{"formula": "SnSi7C3Ge5", "sg": "R3m", "case": "+2.25% shear strain between [1-100] and [11-20]", "xc": "DFT-PBEsol", "near-Fermi-level density of states (DOS, window half-width ≈ 0.4 eV) [states/eV per atom]": 0.136, "energy relative to the unstrained structure [meV/atom]": 1.140, "τ [GPa]": 1.000}
{"formula": "ZrSn2S2Se4", "sg": "Cm, no. 8", "case": "at 4 GPa", "xc": "PET-OMat-S+D3(BJ) (machine-learned potential)", "V/N [Å³/atom]": 22.3}
{"formula": "BaCa2Zn2Ga2", "sg": "R-3m", "xc": "DFT-PBEsol", "calculated electronic band gap [eV]": 0.00}
{"formula": "ZrFePt4", "sg": "F-43m", "xc": "EAM (force field)", "min. optical phonon freq. at Γ (imag. as negative) [cm⁻¹]": 25.26}
{"formula": "MnGe", "sg": "P6/mmm, no. 191", "case": "spins ferromagnetic", "experiment": "MnGe (B20 cubic, P213): ordered moment 1.83 μB (for Mn, 10 K, neutron powder diffraction)", "xc": "DFT-PBEsol", "near-Fermi-level density of states (DOS, window half-width ≈ 0.4 eV) [states/eV per atom]": 0.750, "spin polarization ratio near the Fermi energy [%]": 24.66, "maximum local spin moment [Bohr magnetons]": 1.908}
{"formula": "CClN", "sg": "I4mm, no. 107", "case": "at 2 GPa", "xc": "DFT (LDA)", "calculated Eg (direct) [eV]": 4.849}
{"formula": "rutile MgF2", "case": "-2% biaxial strain in the (001) plane", "experiment": "unstrained MgF2 (P42/mnm): optical gap 11.8 eV (single crystal, approximate one-photon absorption edge)", "xc": "optB88-vdW", "calculated electronic band gap [eV]": 6.95}
{"formula": "FeCo2Ni5", "sg": "Cmmm", "xc": "DFT-r2SCAN", "net magnetic moment μ [μB per atom]": 1.27}
{"formula": "BaCo2Pb2", "sg": "I4/mmm", "xc": "PET-OMat-S (machine-learned potential)", "elastic modulus C11 [GPa]": 79.89, "elastic modulus C12 [GPa]": 22.11, "elastic modulus C13 [GPa]": 40.56, "elastic modulus C33 [GPa]": 66.34, "elastic modulus C44 [GPa]": -38.56}
{"formula": "CuScSeTe", "sg": "R3m, no. 160", "case": "-4.5% uniaxial strain along [11-20]", "xc": "DFT-PBEsol", "calculated electronic band gap [eV]": 0.00}
{"formula": "Be8HfSc3", "sg": "Fmmm, no. 69", "xc": "PET-MAD-S 1.6 (machine-learned potential)", "min. optical phonon freq. at Γ (imag. as negative) [cm⁻¹]": -205.9}
{"formula": "Ge2SnSe2Te2", "sg": "C2/m, no. 12", "xc": "r²SCAN+rVV10", "remark": "doubtful: it relaxed to a cell whose proportions differ from the given one's by over 8%", "V/N [Å³/atom]": 28.1}